Computed values

- Ge2Si3 [Cm], -2% biaxial strain in the (010) plane: GGA-PBEsol V/N 20.6 Å3/atom
- TiWO4 (titanium tungsten oxide) [I-4m2, no. 119]: rev-vdW-DF2 V/N 11.0 Å3/atom
- LaYAl2O6 [I-42m], at 16 GPa: WC V/N 9.8 Å3/atom
- intermetallic LuIn3 [Pm-3m, no. 221]: CHGNet 0.3.0 (machine-learned potential) V/N 24.5 Å3/atom; vs measured: volume 23.59 Å³/atom (diffraction)
- La2WS6 (lanthanum tungsten sulfide) [R-3, no. 148], at 1.5 GPa: GGA-PBEsol V/N 20.8 Å3/atom
- B1 Pb1 Sc3 [Pm-3m, no. 221]: r2SCAN+rVV10 V/N 20.4 Å3/atom; vs measured: volume 19.75 Å³/atom (diffraction)
- CuPt-ordered InGaSb2 [R3m, no. 160]: r²SCAN V/N 32.1 Å3/atom
- Heusler YbAu2In, +0.75% biaxial strain in the (111) plane: GGA-PBEsol V/N 20.1 Å3/atom; vs measured: unstrained YbAu2In (Fm-3m): volume 20.18 Å³/atom (diffraction)
- ZrTi3N4 (zirconium titanium nitride) [C2/m, no. 12], +1.5% uniaxial strain along [001]: PET-MAD-S 1.6 (machine-learned potential) V/N 10.3 Å3/atom
- CoPtSi4 (cobalt platinum silicide) [R-3m, no. 166]: PET-OMat-S (machine-learned potential) V/N 14.5 Å3/atom
- Hf5N5O2 [C2/m]: vdW-DF2 V/N 12.4 Å3/atom
- rock-salt MgO: MACE-MPA-0 (machine-learned potential) V/N 9.6 Å3/atom; vs measured: volume 9.35 Å³/atom (300 K, diffraction)
- MgBeZn2S4 (magnesium beryllium zinc sulfide) [R3m, no. 160], +2.4% uniaxial strain along [1-100]: GGA-PBEsol V/N 18.9 Å3/atom
- Al4 S3 Se3 [P2/m, no. 10]: PBE+D3(BJ) V/N 19.8 Å3/atom
- wurtzite CdS: MACE-MPA-0+D3(BJ) (machine-learned potential) V/N 25.3 Å3/atom; vs measured: volume 25.12 Å³/atom (diffraction)
- GaAlSb2 (gallium aluminum antimonide) [P3m1, no. 156]: GGA-PBEsol V/N 28.8 Å3/atom
- PtNiS2 (platinum nickel sulfide) [Pmmm, no. 47], -3% biaxial strain in the (001) plane: GGA-PBEsol V/N 16.2 Å3/atom
- MnZnSe2 (manganese zinc selenide) [Cm, no. 8]: DFT-LDA V/N 22.3 Å3/atom
- intermetallic TiNb [I4_1/amd, no. 141]: PET-MAD-S 1.6 (machine-learned potential) V/N 17.7 Å3/atom
- Ba2BiTaO6 (barium bismuth tantalum oxide) [P4/mmm, no. 123]: GGA-PBEsol V/N 15.6 Å3/atom
- TiVO4 (titanium vanadium oxide) [I-4m2, no. 119], +1.2% biaxial strain in the (001) plane: DFT-LDA V/N 10.6 Å3/atom
- Y2Sc2InN5 [P1], P1 order with 53% unlike pairs: GGA-PBEsol V/N 12.7 Å3/atom
- Ag1 Na2 O4 Sb1 [P-6m2, no. 187]: SevenNet-0 (machine-learned potential) V/N 15.6 Å3/atom
- TaNb2C3 (tantalum niobium carbide) [Immm, no. 71], +1% biaxial strain in the (001) plane: GGA-PBEsol V/N 11.2 Å3/atom
- Ge1 Ni2 Pt2 Si3 [Pm, no. 6], -1.6% biaxial strain in the (001) plane: GGA-PBEsol V/N 13.5 Å3/atom
- TaWVP3 (tantalum tungsten vanadium phosphide) [Cm, no. 8]: vdW-DF-cx V/N 14.5 Å3/atom
- tetragonal ZrAl3, at 15 GPa: PET-OMat-S (machine-learned potential) V/N 15.5 Å3/atom; vs measured: ZrAl3 (I4/mmm) at ambient pressure: volume 17.34 Å³/atom (diffraction)
- Pb2TiSnO6 (lead titanium tin oxide) [P4/mmm, no. 123]: GGA-PBEsol V/N 12.8 Å3/atom
- LiMg2Mn3O8 (lithium magnesium manganese oxide) [R3m, no. 160], -1.2% biaxial strain in the (0001) plane: GGA-PBEsol V/N 9.7 Å3/atom
- LuCdAlC2 [P-4m2]: PET-OMAD-S (machine-learned potential) V/N 15.7 Å3/atom
- Al2 Ga3 In1 N3 P3 [P31m, no. 157]: PET-MAD-S 1.6 (machine-learned potential) V/N 15.8 Å3/atom
- Ge3 Si2 Sn1 [Imm2, no. 44], -1% uniaxial strain along [010]: MACE-MPA-0 (machine-learned potential) V/N 23.7 Å3/atom